Simulation summary

Compound  Theory  Theoretical widest gap near the Fermi level [eV]  Theoretical gap between filled and empty levels [eV]  experiment
4H-SnS2  HSE06  2.147  2.147  band gap = 2.22 eV (4-layer polytype, optical absorption)